DFT results

As measured, Se (trigonal, P3121) at ambient pressure has a hole mass of 1.4 m_e (density-of-states). When rhombohedral elemental selenium (space group R-3, No. 148) (at p = 1.5 GPa) is calculated with r²SCAN+D3(BJ) (remark: doubtful), the orientationally averaged effective hole mass (harmonic average) is 1.793 m₀. We ran r²SCAN on Hf4Ru3Co (space group Pmmm, No. 47) ((001)-plane biaxial strain: +0.5%) and found that its magnetic moment is 0.16 Bohr magnetons per atom. We ran N12 on CdHgZn2S4 (space group Fmm2, No. 42) and found that its average volume per atom is 22.0 Å3/atom. When MgLaNi2In2 (space group P-3m1, No. 164) is calculated with MACE-MPA-0 (machine-learned potential), the C44 is 28.22 GPa, the polycrystalline Poisson's ratio ν (Hill average) is 0.314, the longitudinal wave speed c_L in a polycrystal is 3.877 km s⁻¹, the S-wave velocity of the polycrystalline material is 2.018 km s⁻¹ and the θ_D from the mean sound velocity is 243.5 K. When Hf3TaC2N2 (space group R-3m) is calculated with r²SCAN, the density is 13.71 g/cm3, the mean nearest-neighbour distance is 2.250 Å, the a is 3.206 Å, the unit cell dimension c is 31.36 Å and the average distance from the Hf site to its 6 nearest neighbors is 2.270 Å. When ordered PbS0.75Te0.25 (space group C2/c, No. 15) is calculated with vdW-DF-cx (remark: doubtful: it includes the strain energy of another functional's geometry), the heat of formation is -0.62 eV per atom. We ran PET-OMat-S (machine-learned potential) on ZrCr6Ge6 (space group P6/mmm, No. 191) (uniaxial strain ε = -0.75% along [0001]) and found that its average volume per atom is 14.0 Å3/atom. We ran SevenNet-l3i5+D3(BJ) (machine-learned potential) on InScO3 (space group R3m, No. 160) and found that its average volume per atom is 13.0 Å3/atom. Experimentally, unstrained IrSn2 (Fm-3m) has a volume of 21.22 Å³/atom (diffraction). When IrSn2 (space group Fm-3m) (+1.6% biaxial strain in the (001) plane) is calculated with r²SCAN, the average volume per atom is 21.9 Å3/atom. When YSc2Pd3 (space group P4/mmm, No. 123) is calculated with r²SCAN, the average volume per atom is 19.1 Å3/atom. We ran PBEsol on Sr2UMnO6 (space group Fm-3m, No. 225) and found that its frequency of the lowest Γ-point optical mode (negative values denote imaginary frequencies) is -413.9 cm⁻¹. When CsRb3P2Br10 (space group Pmm2, No. 25) (at p = 1 GPa) is calculated with PBEsol (remark: doubtful), the electron effective mass is 0.56 m₀. When C14H14N4O4 (space group P-1, No. 2) ((100)-plane biaxial strain: +4.5%) is calculated with LDA, the calculated VBM–CBM gap is 1.53 eV. When Gd2Ni8SnGe (space group Immm, No. 71) is calculated with HSE06, the near-Fermi-level density of states (DOS, window half-width ≈ 0.4 eV) is 0.439 states/eV per atom, the spin polarisation in the vicinity of the Fermi level is 5.65 % and the highest spin moment of any atom is 7.034 μB. When HfZrCSi (space group R3m) is calculated with PBEsol, the near-Fermi-level density of states (DOS, window half-width ≈ 0.2 eV) is 0.351 states/eV per atom and the ⟨v_F⟩ is 5.747 10⁵ m/s. When Ti2NbMo5 (space group P4_2/mmc, No. 131) is calculated with PET-OMAD-S (machine-learned potential), the S-wave velocity of the polycrystalline material is 2.272 km s⁻¹ and the θ_D from the mean sound velocity is 306.6 K.